DFT results

crystal	space group	case	method	remark	result	experiment
Ca3FeGaO6	R-3c	-	PBE+U	-	net magnetic moment μ 0.00 Bohr magnetons per atom	-
Ta3Sn	Pm-3n	-	DFT-r2SCAN	-	N(E) within ~0.2 eV of E_F 1.117 states/eV per atom	-
SbBr₄	Cmmm, #65	-	PET-MAD-S 1.6 (machine-learned potential)	doubtful: it includes the strain energy of another functional's geometry	E_form -0.67 eV atom⁻¹	-
cristobalite-like BPO₄	-	-	DFT-PBEsol	-	calculated density 2.738 g/cm³; average nearest-neighbor distance 1.478 Å; unit-cell edge length a 4.385 Å; c lattice constant 6.674 Å; average P-site bond length (4 nearest neighbors) 1.538 Å	density = 2.804 g/cm³ (tetragonal, X-ray density, grown by chemical transport), a = 4.341, c = 6.653 Å (H0_7)
L10 FePt	P4/mmm	at 1.5 GPa	SCAN	-	calculated VBM–CBM gap 0.00 eV	-
CdMg3S3Te	P3m1	+2% biaxial strain in the (0001) plane	DFT-r2SCAN	-	calculated VBM–CBM gap 1.61 eV	-
Mg₄Zn₃O₇ (magnesium zinc oxide)	R3m, #160	-0.5% biaxial strain in the (0001) plane	DFT-PBEsol	-	mean atomic volume 9.4 Å^3/atom	-
GaAlBN₃	P3m1, #156	-	HSE06@PBE	-	calculated lowest direct band-gap energy E_dir 4.576 eV	-
W	Fm3̄m, #225	-	SevenNet-0 (machine-learned potential)	doubtful: the cell is unstable against strain in DFT	c11 148.4 GPa; c12 213.6 GPa; c44 -59.48 GPa	-
shandite-type Ni₃Sn₂S₂	R3̄m, #166	at 10 GPa	rev-vdW-DF2	-	mean atomic volume 15.3 Å^3/atom	Ni3Sn2S2 (R-3m) at ambient pressure: volume = 16.25 Å³/atom (diffraction)
RbBe₂BO₃F₂	R32, #155	-3% uniaxial strain along [0001]	DFT-PBEsol	-	mean strain normal to the load axis 0.233 %	-
BaTaO₃ (barium tantalum oxide)	Pm3̄m, #221	-	DFT-r2SCAN	-	mean atomic volume 13.8 Å^3/atom	-